First-principles data

Compound, Space group, System, Method, Remark, Atomic volume [Å³/atom], expt.
W2Co6Al3Cu, I4mm, -, EAM (force field), -, 13.5, -
D022 TaNi3, I4/mmm, +2.4% biaxial strain in the (100) plane, PET-OMat-S (machine-learned potential), -, 12.5, unstrained TaNi3 (I4/mmm): volume 12.26 Å³/atom (diffraction)
In2Al3P4Sb, R3m, under biaxial strain of +1% in the (11-20) plane, PET-OMat-S (machine-learned potential), -, 25.1, -
TiTaCu2, P-6m2, -, GGA-PBEsol, -, 14.5, -
Cu4As, I4/m, -, SOGGA, -, 12.2, -
SiGe, Fmmm, at 3 GPa, MS2, -, 21.8, -
Cd3Be2S4Se, R3m, -, HSE, -, 21.4, -
MoNi5, Cmmm, -, EAM (force field), -, 11.5, -
anti-CdI2-type Ti2O, P-3m1, -2% uniaxial strain parallel to [1-100], GFN1-xTB (tight binding), -, 12.4, -
ScAsS2, P1, -, GGA-PBEsol, -, 22.8, -
K3NaMoWO8, P3m1, +0.5% uniaxial strain along [11-20], MACE-MPA-0 (machine-learned potential), "doubtful: the cells may differ in a second way, such as a distortion that only some of them made, so their differences needn't come from the stated change", 18.7, -
MoCo8, I4/mmm, -, PET-OMat-S (machine-learned potential), -, 11.2, -
NaLiH4O2BrI, Pm, under 8 GPa pressure, CHGNet 0.3.0 (machine-learned potential), -, 12.4, -
ZrSn2CuN, P4/mmm, -, GGA-PBEsol, -, 18.3, -
Ti2Pt2NiCuAl2, P-4m2, -, r²SCAN, -, 14.1, -
TiNiSi4, R-3m, +1.5% uniaxial strain parallel to [11-20], PET-OMat-S (machine-learned potential), -, 14.9, -
Fe2Co, I4/mmm, -, HISS, -, 12.0, -
Co4HfTaSi4, Cmmm, -, HSE, -, 12.6, -
SrLaO4, Cm, under biaxial strain of +2.25% in the (100) plane, SOGGA, -, 16.0, -
BAl3P3As, Pmm2, -, DFT-LDA, -, 18.2, -
SrPd2Si2, I4/mmm, -, r²SCAN, -, 18.5, -
Mg5ZnO6, P-3m1, at 20 GPa, rigid-ion Morse (force field), -, 8.6, -
LaAuZn2Ga, I-4m2, -, GGA-PBEsol, -, 19.5, -
Be2Zn3Se4Te, R3m, -, SevenNet-0+D3(BJ) (machine-learned potential), -, 21.4, -